Simulation summary

Formula, Space group, Method, Remark, Volume [Å^3/atom], experimental value
copper germanium sulfide, Fdd2, PBEsol, -, 18.1, -
Ru5Ni6Co, Immm, r2SCAN, -, 12.0, -
MoRh6Ga, P4/mmm, PET-MAD-S 1.6 (machine-learned potential), -, 13.9, -
silver aluminium sulfide, Pna21, r²SCAN+D4, -, 21.0, AgAlS2 (P3m1): volume 18.14 Å³/atom (diffraction)
ordered Cd0.6Hg0.4Se0.4Te0.6, Cm, PET-MAD-S 1.6 (machine-learned potential), -, 32.8, -
CoNi, P-6m2, PBEsol, -, 10.4, -
ScFeRuCP, Cmc21, PET-OMat-S (machine-learned potential), -, 12.9, -
CaO4Cl2, Ccce, PET-MAD-S 1.6+D3(BJ) (machine-learned potential), -, 14.2, "volume 14.84 Å³/atom (293 K, diffraction)"
CaNi3Cu2, Cmmm, r2SCAN, -, 13.8, -
Al2PN, Cm, r2SCAN, -, 14.6, -
B2 VRu, Pm-3m, r2SCAN, -, 13.4, volume 13.50 Å³/atom (diffraction)
MnFeCo20Ni2, Amm2, MEAM (force field), -, 11.1, -
MgLaCd, Cmcm, TM, -, 25.6, -
Mn5FeCo4, P4/mmm, PBEsol, -, 11.0, -
Mn2RhAuSb2, P-4m2, SevenNet-l3i5 (machine-learned potential), -, 20.5, -
Mg2LaAs2, P-3m1, PET-MAD-S 1.6 (machine-learned potential), -, 24.2, -
LaCaAu2Ga2, C2/m, SevenNet-0 (machine-learned potential), -, 23.3, -
CaCuAl, I4/mmm, MACE-MPA-0 (machine-learned potential), -, 21.9, -
CuIn2AsSe2, I-4m2, PET-MAD-S 1.6 (machine-learned potential), -, 25.8, -
PdAu5InSb, Amm2, MACE-MPA-0 (machine-learned potential), -, 19.0, -
ordered FeSc2Si1.5Ge0.5, Cm, r2SCAN, -, 16.1, -
hafnium monoboride, Cmcm, MACE-MPA-0 (machine-learned potential), -, 12.7, -
ordered ZrGe0.5Si0.5O4, C2, rigid-ion Morse (force field), doubtful, 25.5, -
In2Ga2P3As, P3m1, HSE06, -, 23.7, -
ordered CdGeAs0.75P1.25, Cm, PBEsol, -, 23.8, -
BeTl2SiTe4, I-42m, PBEsol, -, 28.1, -
Fe2PdMn3Ni9, Imm2, r2SCAN, -, 11.7, -
Cs2GeBr4ClI, I4mm, PET-OMat-S (machine-learned potential), -, 39.1, -
PtZn, Pmmn, PET-OMAD-S (machine-learned potential), -, 14.3, PtZn (P4/mmm): volume 14.40 Å³/atom (diffraction)
ZrFe4SiGe, Cmmm, MACE-MPA-0 (machine-learned potential), -, 13.2, -
dihafnium nitride, Pnnm, r²SCAN+D3(BJ)-ATM, -, 15.2, -
Au2C3Se3, P-1, PBEsol, -, 18.9, -